Simulation summary

compound & space group & system & method & volume [Å^3/atom] & expt. \\
\hline
Al2Ga2InAs5 & I-4m2 & under biaxial strain of +2% in the (001) plane & SevenNet-l3i5 (machine-learned potential) & 25.4 & - \\
Ga2InLuO6 & P-3m1 & under biaxial strain of -2% in the (0001) plane & PET-OMat-S (machine-learned potential) & 11.9 & - \\
TlCsF3 & Pm-3m & - & PBE & 21.9 & - \\
YScGaN3 & P3m1 & -2% biaxial strain in the (0001) plane & PET-OMAD-S (machine-learned potential) & 11.2 & - \\
delafossite AlAuO2 & R-3m & starting from the R-3m structure & MACE-MPA-0 (machine-learned potential) & 11.5 & - \\
ilmenite-type MnSnO3 & R-3 & - & rigid-ion Morse (force field) & 12.2 & volume 12.02 Å³/atom (diffraction) \\
zirconium germanate & P2_1/m & - & PBEsol & 11.4 & ZrGeO4 (I41/a): volume 10.41 Å³/atom (diffraction) \\
WZrO5 & I4mm & - & r2SCAN & 19.5 & - \\
Au2NiAg & F-43m & - & EAM (force field) & 15.7 & - \\
CsLiH4SO5 & Cm & +1.5% biaxial strain in the (001) plane & PET-OMat-S+D3(BJ) (machine-learned potential) & 12.7 & unstrained CsLiH4SO5 (Cm): volume 12.84 Å³/atom (diffraction) \\
AgInBr2 & R3m & under 2 GPa pressure & PBEsol & 30.0 & - \\
Pb2Si6CGe7 & P3m1 & - & PET-OMat-S (machine-learned potential) & 22.7 & - \\
CsCl-type MnRh & - & - & PBEsol & 13.3 & volume 14.10 Å³/atom (diffraction) \\
RuTiTe & F-43m & - & PBE & 19.2 & - \\
Ga3AlIn4N7P & Pm & under biaxial strain of +4.5% in the (001) plane & PBE & 15.4 & - \\
GaIn2P2Sb & I4mm & - & PET-MAD-S 1.6 (machine-learned potential) & 22.2 & - \\